Simulation summary

Within HLE17, CdHgTe2 in P3m1, #156 is found to have a calculated min. direct gap of 0.346 eV.

Within HISS+SOC, a (100)-oriented surface of LiAg3Cl4 in I-42m, #121 (film thickness 5.8 Å) is found to have a calculated min. direct gap of 4.562 eV.

Within TM, BiGaTeO6 in P312 is found to have a calculated min. direct gap of 2.760 eV. As measured, BiGaTeO6 (P312) has a band gap of 3.49 eV (298 K, UV-vis diffuse reflectance).

Within HISS, the (010) surface of HfSnGe2O8 in Imm2 (9.9 Å film) is found to have a calculated min. direct gap of 4.490 eV.

Within r2SCAN, CsK2At3 in P-3m1, #164 is found to have a calculated min. direct gap of 3.578 eV.

Within HSE06+D3, a 2D slab of Re2SSe2Te in P-1, #2 (1L nanosheet) is found to have a calculated min. direct gap of 2.042 eV.

A (110)-oriented surface of Ag2GeTe3 in Cmc21, #36 (film thickness 19.8 Å) was studied in TASK, where its calculated min. direct gap equals 0.782 eV.

Within HSE06, a (010)-oriented surface of RhAsP in P21/c, #14 (film thickness 11.8 Å) is found to have a calculated min. direct gap of 0.506 eV.

A (010)-oriented surface of RbNbS3 in Cmc21, #36 (film thickness 18.2 Å) was studied in HSE06, where its calculated min. direct gap equals 0.416 eV.

Within HSE06, HgZn2O3 in Fdd2, #43 is found to have a calculated min. direct gap of 0.927 eV.

Within HSE06, the (010) surface of Ga5PSb4 in Imm2 (10.6 Å film) is found to have a calculated min. direct gap of 1.214 eV.

Within LDA, MgAgCl3 in R-3, #148 is found to have a calculated min. direct gap of 2.788 eV.

A (100)-oriented surface of RbZnInAs2 in C2/m, #12 (film thickness 20.2 Å) was studied in HISS, where its calculated min. direct gap equals 1.185 eV.

Within r2SCAN, the (010) surface of Hf3BSe3 in P21/m (3.6 Å film) (remark: doubtful: the gap is so narrow that the bands may be crossed or inverted) is found to have a calculated min. direct gap of 0.018 eV.

Within r2SCAN, ZnO in Pnma, #62 is found to have a calculated min. direct gap of 1.277 eV. In experiments on ZnO (P63mc), the band gap is 3.2 eV (300 K).

Within r2SCAN, a (11-20)-oriented surface of RbHgBiBr6 in P312, #149 (film thickness 14.6 Å) is found to have a calculated min. direct gap of 3.005 eV.

Within HSEsol, K4NaAt5 in R-3m, #166 is found to have a calculated min. direct gap of 3.595 eV and a directional harmonic mean hole mass ⟨1/m_h*⟩⁻¹ of 0.978 mₑ.

Within HSE06, a (010)-oriented surface of InGaS2 in P21/m, #11 (film thickness 11.0 Å) is found to have a calculated min. direct gap of 2.238 eV.

Within sX-LDA, a (001)-oriented surface of CsAlTe2 in C2/c, #15 (film thickness 11.9 Å) is found to have a calculated min. direct gap of 2.635 eV.

A (11-20)-oriented surface of CsHgInCl6 in P312, #149 (film thickness 10.1 Å) was studied in HISS, where its calculated min. direct gap equals 4.941 eV.

Within HISS, a (100)-oriented surface of Na2ZnSiSe4 in I-4, #82 (film thickness 13.3 Å) is found to have a calculated min. direct gap of 3.697 eV.

Within LDA, a (010)-oriented surface of InAl2N3 in Cc, #9 (film thickness 4.9 Å) is found to have a calculated min. direct gap of 0.809 eV.

Within HSE06, the (10-10) surface of CdZn2Se3 in P31m (12.2 Å film) is found to have a calculated min. direct gap of 2.512 eV.

Within HSE06, the (100) surface of CdHg4SSe4 in I-4m2 (4.3 Å film) is found to have a calculated min. direct gap of 2.018 eV.